CdBe4Te5 in P-4m2, temperature: 300 by Boltzmann equation in r2SCAN+rVV10 -> average lattice thermal conductivity at 300 K from the Boltzmann transport equation with r2SCAN 11.83 W/(m·K), r2SCAN+vdW average phonon linewidth-to-frequency ratio at 300 K 0.6 %, proportion of κL due to wave-like phonon tunnelling at 300 K (Boltzmann equation, r2SCAN) 2.13 %
SnSi in F-43m, temperature: 300 by Boltzmann equation in r2SCAN -> average lattice thermal conductivity at 300 K from the Boltzmann transport equation with r2SCAN 81.52 W/(m·K), worst-direction phonon thermal conductivity kph at 300 K (Boltzmann transport, r2SCAN) 81.52 W/(m·K), r2SCAN Boltzmann-transport lattice thermal conductivity anisotropy (highest/lowest direction) at 300 K 1.00, mean phonon Γ/ω at 300 K (r2SCAN BTE) 0.13 %, proportion of κL due to wave-like phonon tunnelling at 300 K (Boltzmann equation, r2SCAN) 0.31 %
behierite (TaBO4), temperature: 300, grain: 1000 by Boltzmann equation in r2SCAN -> average lattice thermal conductivity at 300 K from the Boltzmann transport equation with r2SCAN 46.11 W/(m·K), worst-direction phonon thermal conductivity kph at 300 K (Boltzmann transport, r2SCAN) 43.19 W/(m·K), r2SCAN Boltzmann-transport lattice thermal conductivity anisotropy (highest/lowest direction) at 300 K 1.20, mean phonon Γ/ω at 300 K (r2SCAN BTE) 0.60 %, proportion of κL due to wave-like phonon tunnelling at 300 K (Boltzmann equation, r2SCAN) 1.00 %, r2SCAN-BTE mean phonon thermal conductivity κph at 300 K with 1000 nm grains 35.21 W/(m·K)
Bi2SeS2 in R-3m, temperature: 300 by Boltzmann equation in r2SCAN+rVV10 -> average lattice thermal conductivity at 300 K from the Boltzmann transport equation with r2SCAN 2.41 W/(m·K), worst-direction phonon thermal conductivity kph at 300 K (Boltzmann transport, r2SCAN) 0.86 W/(m·K), r2SCAN Boltzmann-transport lattice thermal conductivity anisotropy (highest/lowest direction) at 300 K 3.70, mean phonon Γ/ω at 300 K (r2SCAN BTE) 3.42 %, proportion of κL due to wave-like phonon tunnelling at 300 K (Boltzmann equation, r2SCAN) 5.70 %; vs experiment: Bi2SeS2 (Pnma): thermal conductivity = 0.87 W/(m K) (polycrystal, 99% dense, 295 K, less the electrons' part, laser flash)